Computed values

Zr3S5Te in P3m1 by DFT (LDA) -> density of states within about 0.2 eV of the Fermi level 0.211 states/eV per atom
CsAgF2 in R-3m by DFT (PBEsol) -> volume 29 Å³ per atom
Rb2ThAu2Se4 in C2/m by DFT (PBEsol) (remark: doubtful: this method may have relaxed the cell to another structure than the given one) -> hole mass (harmonic mean over directions) 0.353 m_e
C3Si4Ge7 in R3m by DFT (PBEsol) -> density of states within about 0.4 eV of the Fermi level 0.121 states/eV per atom, shear modulus (Hill average) 63.82 GPa, Young's modulus (Hill average) 157.3 GPa, elastic constant C11 173.4 GPa, elastic constant C12 48.44 GPa, elastic constant C13 51.05 GPa
Ga2GeTe in I-42d, +2% biaxial strain in the (001) plane by DFT (r2SCAN) -> energy relative to the unstrained cell 5.721 meV/atom, mean in-plane stress, positive in tension 1.681 GPa
TaVGe in P-62m by r2SCAN+rVV10 -> density of states within about 0.2 eV of the Fermi level 0.244 states/eV per atom, spin polarisation near the Fermi level -23.72 %, largest spin moment on one atom 1.336 μB, energy relative to the P4/nmm structure 1.07 meV/atom
Cu7Sn in Fm-3m by DFT (r2SCAN) -> volume 13 Å³ per atom
FeCo2Pt6Ni3 in C2/m by optB88-vdW -> net magnetic moment 0.9 μB per atom
Ba4MgCdBi4 in Cm by DFT (r2SCAN) -> mean electron effective mass 0.10 electron masses
Ti4AlGeN2 in P-6m2 by DFT (PBEsol) -> formation energy -1.3 eV per atom
PbSnSSe in R-3m, under biaxial strain of -3% in the (0001) plane, other dimensions fixed by DFT (r2SCAN) -> mean distance to the nearest neighbour 2.911 Å, shortest distance from Sn to its first shell of neighbours 2.864 Å, longest distance from Sn to its first shell of neighbours 2.940 Å
ZrTa3Si2Ge2Te4 in Fmm2 by rVV10 -> density of states within about 0.4 eV of the Fermi level 0.420 states/eV per atom, shear modulus (Hill average) 29.81 GPa, Young's modulus (Hill average) 75.32 GPa, highest zone-centre vibration of the computed cell 348.8 cm⁻¹, energy of mixing from ZrTa3Si4Te4 and ZrTa3Ge4Te4 in the I4mm structure 8.389 meV/atom, Poisson's ratio (Hill average) 0.263
W8Al3C in P422 by hybrid DFT (HSE06) -> volume 14 Å³ per atom
BeCdHg3Te5 in P1 by DFT (PBEsol) -> volume 31 Å³ per atom
CaMg2Ag2 in I4/mmm, -1% biaxial strain in the (100) plane by DFT (r2SCAN) (remark: doubtful: the k-mesh, or the interpolation on it, may be too coarse; without LO-TO splitting) -> highest zone-center phonon frequency 278 cm⁻¹
RbLiCu2Br4 in I222 by DFT (PBEsol) -> formation energy -1.0 eV per atom
RuGe2 in C2/m, external pressure of 20 GPa by DFT (PBEsol) (remark: without LO-TO splitting) -> highest zone-center phonon frequency 389 cm⁻¹
VCoGe in P6_3/mmc, -2.4% biaxial strain parallel to (0001) by AM05 -> volume 12 Å³ per atom
Mg3SrO4 in Cmmm by DFT (PBEsol) -> volume 11 Å³ per atom
FeSi-type ruthenium monosilicide in P2_13, uniaxially strained by -1% along [110] by TPSSh -> calculated smallest direct gap 0.776 eV [experimental value: unstrained RuSi (P213): band gap = 0.26 eV (electrical transport)]
Al3PAs2 in I-4m2 by PET-MAD-S 1.6 (machine-learned potential) -> bulk modulus 71 GPa
AlHfZn4 in P6/mmm by rMS-RPBEl (remark: doubtful: it includes the strain energy of another functional's geometry) -> formation energy -0.2 eV per atom
ScGaF6 in Fm-3m by hybrid DFT (HSE06) -> volume 15 Å³ per atom
zinc cyanamide in R-3m by GLLB-SC (remark: doubtful) -> hole mass (harmonic mean over directions) 0.901 m_e